Compound; Space group; Case; Method; Volume per atom [A^3/atom]; experiment
Nb4Pd3; P6/mmm; -; PET-MAD-S 1.6 (machine-learned potential); 16.7; -
Ir4CoAl5; P4/mmm; +1.2% biaxial strain in the (001) plane; PBEsol; 13.2; -
intermetallic MoTa₂Nb₄; C2/m, #12; under an applied pressure of 6 GPa; r2SCAN; 17.1; -
intermetallic CdAg₃; Pm3̄m, #221; -; SOGGA; 17.1; -
Cs3RhF6; C2/m; -; r2SCAN; 21.3; -
Zr₂GaB (zirconium gallium boride); R3̄m, #166; ε_biax = -0.5% in the (112̄0) plane; PBEsol; 17.1; -
Cr₃B₄ (chromium boride); Immm, #71; -; PBEsol; 7.8; volume = 8.20 Å³/atom (diffraction)
ScInAl₂N₄ (scandium indium aluminum nitride); P4/mmm, #123; -; r2SCAN; 10.4; -
yttrium monocarbide; P6̄m2, #187; -; r²SCAN+SOC; 16.7; -
intermetallic Co₃Ni₃Cu₂; Pmn2₁, #31; -; EAM (force field); 11.3; -
Ir4Co5Ni; P-6m2; -; MACE-MPA-0 (machine-learned potential); 12.7; -
Sb2AsS2; C2/m; -; r²SCAN+D3(BJ); 24.4; volume = 24.04 Å³/atom (diffraction)
intermetallic La₂RhIn₄Pb₂; I4/mmm, #139; -; r2SCAN; 27.0; -
In₂NP; P4/nmm, #129; under an applied pressure of 2 GPa; PET-MAD-S 1.6 (machine-learned potential); 17.7; -
M-niobium pentoxide; -; ε_[110] = +1%, uniaxial; HSE06; 14.1; unstrained Nb2O5 (I4/mmm): volume = 14.29 Å³/atom (diffraction)
intermetallic TaCo; Cmcm, #63; -; r2SCAN; 14.1; -
Ni2CuSn; Pmmn; -; mBEEF; 12.8; Ni2CuSn (Fm-3m): volume = 13.05 Å³/atom (diffraction)
Nb5Ni2; I4/mmm; at 4 GPa; HSE06; 15.5; -
intermetallic CrAu₃; P6₃/mmc, #194; parallel spin alignment; BLYP; 18.9; -
intermetallic MnFe₂Co₄Pt₂; P3m1, #156; ε_biax = -1% in the (0001) plane; MACE-MPA-0 (machine-learned potential); 12.6; -
InGa2NAs2; P3m1; -; PET-OMat-S (machine-learned potential); 21.4; -
Na₃AuS₂ (sodium gold sulfide); R32, #155; -; SG4; 29.7; Na3AuS2 (R-3c): volume = 23.31 Å³/atom (diffraction)
InGaP₂ (indium gallium phosphide); P3m1, #156; -; PET-OMat-S (machine-learned potential); 23.6; -
Pb₄Bi₄Se₅Te₅; Pm, #6; ε_biax = +1.6% in the (001) plane; rev-vdW-DF2; 32.2; -
MgVO3; R-3; spins ferromagnetic; HISS; 9.8; MgVO3 (Cmmm): volume = 13.88 Å³/atom (diffraction)
InAl₅As₄Bi₂; P3m1, #156; -; PET-OMAD-S (machine-learned potential); 26.3; -
intermetallic Ti₁₀Mn₈FeCo; I4/mmm, #139; -; MACE-MPA-0 (machine-learned potential); 13.2; -
BaYO₆I; P312, #149; -; PBEsol; 16.6; -
AgBr₃ (silver bromide); R3̄m, #166; -; AM05; 31.2; -
Sr₂CaRuO₆ (strontium calcium ruthenium oxide); I4/m, #87; -; HSE12s; 13.3; -
CsPrCdSe₃ (cesium praseodymium cadmium selenide); Cmcm, #63; -; PBEsol; 31.9; volume = 32.43 Å³/atom (153 K, diffraction)
SrAuAs (strontium gold arsenide); P6̄m2, #187; ε_biax = +2.4% in the (0001) plane; r2SCAN; 25.9; -